Formula; Space group; Case; experimental value; Theory; Computed band-gap energy [eV]
ZrGeTe4; Cmc21; (110) surface plane, t_film = 11.5 Å; ZrGeTe4 (Cmc21): optical gap 0.5 eV (roughly, an indirect gap, at room temperature, from a Tauc plot, on bulk flakes); PBEsol; 0.48
InAl2P3; Imm2; (010) surface plane, t_film = 12.0 Å; -; HSE06@PBE; 1.78
halite (NaCl); -; (110) surface plane, t_film = 6.0 Å; bulk NaCl (Fm-3m): band gap 8.8 eV (single crystal, approximate, from Wannier-Mott exciton series limit); HSE06@PBE; 5.29
m-ZrO2; -; (010) surface plane, t_film = 10.5 Å; bulk ZrO2 (P21/c): band gap 5.5 eV; HSE06@PBE; 3.52
La2YScO6; Cm; -; -; r²SCAN+D3(BJ)+SOC; 3.91
YCl3; C2/m; -; -; HSE06@PBE; 6.09
alpha-Ga2O3; R-3c; (0001) surface plane, t_film = 6.7 Å; bulk Ga2O3 (α, corundum, R-3c): band gap 5.1 eV; PBEsol; 3.19
NbW3Te3SSe4; -; two-dimensional (2D) nanosheet; -; LDA; 0.00